Computed values

[HSE12s] rhombohedral elemental bismuth [R-3m, No. 166], +3% uniaxial deformation along [1-100] (remark: without LO-TO splitting): highest optical phonon frequency at Γ = 114 cm-1; vs measured: unstrained Bi (rhombohedral (A7), R-3m): highest zone-centre phonon 98 cm⁻¹ (Raman)
[DFT (r2SCAN)] rutile tin(IV) oxide, biaxially strained by +1.5% in the (100) plane, cell otherwise fixed (remark: without LO-TO splitting): highest optical phonon frequency at Γ = 728 cm-1; vs measured: unstrained SnO2 (rutile, P42/mnm): highest zone-centre phonon 782 cm⁻¹ (single crystal, B2g)
[r²SCAN+D3(BJ)-ATM] CuCs5O2Te [P4/mmm, No. 123] (remark: without LO-TO splitting): highest optical phonon frequency at Γ = 616 cm-1
[PET-OMat-S (machine-learned potential)] Zr3Sc [P4/mmm, No. 123] (remark: without LO-TO splitting): highest optical phonon frequency at Γ = 156 cm-1